Simulation summary

1. CaCo2O4 [Pnma], temperature: 300, grain: 20: Boltzmann equation in PET-MAD, on a structure that the potential relaxed and DFT didn't off-diagonal fraction κOD/κL at 300 K (phonon Boltzmann transport, MLFF) 2.00 %, four-phonon scattering fraction for heat-carrying phonons at 300 K (BTE, MLIP) 3.0 %, Λ50 at 300 K (phonon BTE, MLIP) 65.1 nm, lattice contribution to the a-axis thermal conductivity at 300 K (MLFF + BTE) 16.99 W m⁻¹ K⁻¹, κ_lat along the b axis at 300 K from the phonon Boltzmann equation with a machine-learned potential 47.32 W m⁻¹ K⁻¹, lattice contribution to the c-axis thermal conductivity at 300 K from Boltzmann transport theory with a machine learning potential (MLP) 19.88 W m⁻¹ K⁻¹
2. alpha-V2O5 [Pmmn], temperature: 300: Boltzmann equation in PET-MAD, on a structure that the potential relaxed and DFT didn't off-diagonal fraction κOD/κL at 300 K (phonon Boltzmann transport, MLFF) 6.37 %, four-phonon scattering fraction for heat-carrying phonons at 300 K (BTE, MLIP) 11.8 %, Λ50 at 300 K (phonon BTE, MLIP) 11.2 nm, lattice contribution to the a-axis thermal conductivity at 300 K (MLFF + BTE) 9.22 W m⁻¹ K⁻¹, κ_lat along the b axis at 300 K from the phonon Boltzmann equation with a machine-learned potential 5.30 W m⁻¹ K⁻¹, lattice contribution to the c-axis thermal conductivity at 300 K from Boltzmann transport theory with a machine learning potential (MLP) 2.05 W m⁻¹ K⁻¹; vs experimental value: thermal conductivity 4.4 W/(m K) (298 K)
3. BeCa2N2 [I4/mmm], temperature: 300: Boltzmann equation in PET-MAD, on a structure that the potential relaxed and DFT didn't off-diagonal fraction κOD/κL at 300 K (phonon Boltzmann transport, MLFF) 1.22 %, four-phonon scattering fraction for heat-carrying phonons at 300 K (BTE, MLIP) 9.3 %, Λ50 at 300 K (phonon BTE, MLIP) 25.9 nm, lattice contribution to the a-axis thermal conductivity at 300 K (MLFF + BTE) 15.27 W m⁻¹ K⁻¹, κ_lat along the b axis at 300 K from the phonon Boltzmann equation with a machine-learned potential 15.27 W m⁻¹ K⁻¹, lattice contribution to the c-axis thermal conductivity at 300 K from Boltzmann transport theory with a machine learning potential (MLP) 12.27 W m⁻¹ K⁻¹
4. zircon-type VLuO4 [I41/amd], temperature: 300, grain: 20: Boltzmann equation in PET-MAD, on a structure that the potential relaxed and DFT didn't off-diagonal fraction κOD/κL at 300 K (phonon Boltzmann transport, MLFF) 5.51 %, four-phonon scattering fraction for heat-carrying phonons at 300 K (BTE, MLIP) 7.0 %, Λ50 at 300 K (phonon BTE, MLIP) 25.4 nm, lattice contribution to the a-axis thermal conductivity at 300 K (MLFF + BTE) 5.70 W m⁻¹ K⁻¹, κ_lat along the b axis at 300 K from the phonon Boltzmann equation with a machine-learned potential 5.70 W m⁻¹ K⁻¹, lattice contribution to the c-axis thermal conductivity at 300 K from Boltzmann transport theory with a machine learning potential (MLP) 8.58 W m⁻¹ K⁻¹; vs experimental value: thermal conductivity 8 W/(m K) (single crystal, along c, undoped, approximate literature average)
5. ZnTe [F-43m], temperature: 300: Boltzmann equation in PET-MAD, on a structure that the potential relaxed and DFT didn't off-diagonal fraction κOD/κL at 300 K (phonon Boltzmann transport, MLFF) 1.00 %, four-phonon scattering fraction for heat-carrying phonons at 300 K (BTE, MLIP) 24.0 %, Λ50 at 300 K (phonon BTE, MLIP) 728.0 nm, lattice contribution to the a-axis thermal conductivity at 300 K (MLFF + BTE) 27.99 W m⁻¹ K⁻¹, κ_lat along the b axis at 300 K from the phonon Boltzmann equation with a machine-learned potential 27.99 W m⁻¹ K⁻¹, lattice contribution to the c-axis thermal conductivity at 300 K from Boltzmann transport theory with a machine learning potential (MLP) 27.99 W m⁻¹ K⁻¹; vs experimental value: thermal conductivity 0.18 W/(cm K) (300 K, lattice part), thermal conductivity 18 W/(m K) (300 K)
6. CaYO4B [Pnma], temperature: 300: Boltzmann equation in PET-MAD, on a structure that the potential relaxed and DFT didn't off-diagonal fraction κOD/κL at 300 K (phonon Boltzmann transport, MLFF) 9.56 %, four-phonon scattering fraction for heat-carrying phonons at 300 K (BTE, MLIP) 11.2 %, Λ50 at 300 K (phonon BTE, MLIP) 16.2 nm, lattice contribution to the a-axis thermal conductivity at 300 K (MLFF + BTE) 3.19 W m⁻¹ K⁻¹, κ_lat along the b axis at 300 K from the phonon Boltzmann equation with a machine-learned potential 6.63 W m⁻¹ K⁻¹, lattice contribution to the c-axis thermal conductivity at 300 K from Boltzmann transport theory with a machine learning potential (MLP) 2.91 W m⁻¹ K⁻¹